| crystal | symmetry | case | functional | calculated energy gap [eV] | experiment |
|---|---|---|---|---|---|
| SnGe₃ | C2/m, No. 12 | (001) surface, film thickness: 21.5 Å, termination: H | PBE+D3(BJ) | 0.0 | - |
| Ga₃In₂N₅ | C2, No. 5 | - | PBEsol | 0.6 | Ga3In2N5 (alloy, P63mc): band gap 2.05 eV (film, optical transmission) |